Simulation summary

formula & space group & system & experiment & method & remark & result \\
\hline
Cu$_2$CdGeTe$_3$Se(221) slab & Cm, no. 8 & - & - & HSE06, as a correction to r2SCAN & - & HSE06 ionisation potential (IP) 5.32 eV; HSE06 electron affinity 4.59 eV \\
Tl2Ca3Br8 & C2/m & - & - & HSE & - & calculated band gap E$_g$ 5.00 eV \\
La$_2$SiAs & Cmcm, no. 63 & - & - & r2SCAN+rVV10 & - & ρ$_{calc}$ 5.63 g cm⁻³; formation energy ΔE$_{cp}$ relative to the most competing phases 37 meV per atom; cohesive energy of the solid 5.38 eV/atom; D(E$_F$) 0.45 per eV per atom \\
tantalum vanadium oxide TaVO$_5$ & Pnma, no. 62 & - & - & a search for surface states (r2SCAN) & - & calculated intrusion of empty surface bands into the bulk gap 0.00 eV; calculated extent of occupied surface states into the band gap 0.26 eV; calculated combined extension of occupied and unoccupied surface states into the gap 0.26 eV \\
DyPd2Si2 & I4/mmm, No. 139 & - & - & r²SCAN & - & B$_0$ 144 GPa \\
barium indium aluminum oxide Ba$_2$InAlO$_5$ & P6$_3$/mmc, no. 194 & - & - & HSE & - & calculated band gap E$_g$ 3.43 eV \\
Ba3Pt4Sb4 & Immm & (011) surface & - & r2SCAN+rVV10 & - & work function φ 2.55 eV \\
zircon LuVO$_4$ & - & - & - & r²SCAN & - & depth of the in-gap state of the self-trapped hole 0.76 eV; stabilisation energy of the self-trapped hole relative to the delocalised hole 0.289 eV \\
scandium iron boride Sc$_3$Fe$_7$B$_2$ & R$\bar{3}$m, no. 166 & (0001)-oriented surface & - & RPBE & - & adsorption energy of intact N$_2$ (RPBE) -1.38 eV \\
intermetallic SrW$_{31}$ & Fm$\bar{3}$m, no. 225 & - & - & r²SCAN & - & ρ$_{calc}$ 18.56 g cm⁻³; formation energy ΔE$_{cp}$ relative to the most competing phases 192 meV per atom; cohesive energy of the solid 7.58 eV/atom; D(E$_F$) 0.46 per eV per atom \\
hafnium tantalum carbide HfTaC & P3m1, no. 156 & - & - & r²SCAN & - & ρ$_{calc}$ 13.79 g cm⁻³; formation energy ΔE$_{cp}$ relative to the most competing phases 78 meV per atom; cohesive energy of the solid 7.99 eV/atom; D(E$_F$) 0.77 per eV per atom \\
cesium cadmium telluride Cs$_2$CdTe$_2$ & Ibam, no. 72 & neutral vacant Te site & - & r2SCANh & - & net moment change per monovacancy (ΔM$_{vac}$) 0.00 μ_B \\
La2Al2Sn & Cmcm & (010) surface & - & r²SCAN & on (010), next to La & r2SCAN dissociative adsorption energy of NH$_3$ (adjacent fragments) -1.26 eV \\
LiBa$_8$Zn$_7$As$_8$F$_8$ & I$\bar{4}$m2, no. 119 & - & - & r2SCANh & - & calculated band gap E$_g$ 0.00 eV \\
gallium aluminum oxide Ga$_4$Al$_2$O$_9$ & C2/m, no. 12 & - & - & r²SCAN & - & ρ$_{calc}$ 5.24 g cm⁻³; formation energy ΔE$_{cp}$ relative to the most competing phases 5 meV per atom; cohesive energy of the solid 5.40 eV/atom \\
iron palladium silicide Fe$_{64}$PdSi$_{63}$ & Pm$\bar{3}$m, no. 221 & - & - & r²SCAN & - & calculated band gap E$_g$ 0.00 eV \\
magnesium cadmium selenide Mg$_2$CdSe$_3$ & Cc, no. 9 & - & - & r²SCAN & - & total magnetic moment per atom 0.00 Bohr magnetons per atom \\
intermetallic Na$_{12}$Ba & I4/mmm, no. 139 & - & - & r²SCAN & - & volume per atom 40.4 Å³ per atom \\
bismuth molybdenum oxide Bi$_{10}$Mo$_3$O$_{24}$ & C2, no. 5 & - & - & HSE & - & calculated band gap E$_g$ 3.82 eV \\
lanthanum silver telluride LaAgTe$_2$ & P2/m, no. 10 & - & - & r2SCAN+rVV10 & - & modulus of rigidity (G) 14 GPa; elastic modulus 37 GPa \\
Ag2HgSiTe4 & I-42m & (102) surface & - & r²SCAN & - & r2SCAN-calculated energy of nondissociative adsorption of H$_2$O -0.73 eV \\
Ag2ZnSiS4 & Pc & - & - & HSE & - & total magnetic moment per atom 0.00 Bohr magnetons per atom \\
perovskite NaSbO$_3$ & Pnma, no. 62 & - & volume = 11.21 Å³/atom (diffraction) & HSE & - & volume per atom 11.3 Å³ per atom \\
Sc$_8$C$_3$N & R$\bar{3}$m, no. 166 & C self-interstitial & - & r²SCAN & - & interstitial carbon binding energy 1.29 eV; relaxation volume of one C interstitial 0.6 Å³; Δμ$_{tot}$ of the cell upon incorporation of a single C atom 0.00 μ_B \\
Ag16Ge7O20(PO4) & P1 & (1-11) surface & - & r²SCAN & - & surface energy σ 0.55 J/m² \\
iron cobalt germanide FeCo$_3$Ge & R$\bar{3}$m, no. 166 & - & - & r²SCAN & - & ρ$_{calc}$ 8.91 g cm⁻³; formation energy ΔE$_{cp}$ relative to the most competing phases 30 meV per atom; cohesive energy of the solid 4.68 eV/atom; D(E$_F$) 0.35 per eV per atom \\
intermetallic ScCo & Pm$\bar{3}$m, no. 221 & - & - & r²SCAN & - & root-mean-square band velocity at E$_F$ 5.12 10⁵ m/s; a-axis plasma frequency 3.52 eV; ω$_p$,b 3.52 eV; plasma frequency along the c axis 3.52 eV \\
calcium gallium arsenide Ca$_5$Ga$_2$As$_6$ & Pbam, no. 55 & - & volume = 23.90 Å³/atom (diffraction) & r²SCAN & - & volume per atom 23.9 Å³ per atom \\
copper titanium sulfide Cu$_3$TiS$_4$ & P$\bar{4}$3m, no. 215 & (100)-oriented surface & - & r²SCAN & - & r2SCAN-calculated energy of nondissociative adsorption of H$_2$ -0.67 eV \\
CaPd4Si2 & P42/mnm & (110) surface & - & r²SCAN & - & work function φ 4.69 eV \\
intermetallic La$_3$Ni$_3$Zn(021) slab & Cmcm, no. 63 & no spin & - & r²SCAN & - & surface energy σ 0.86 J/m² \\
rhodium mercury arsenide RhHg$_7$As$_{16}$ & P1, no. 1 & - & - & r2SCAN+rVV10 & - & modulus of rigidity (G) 12 GPa; elastic modulus 33 GPa \\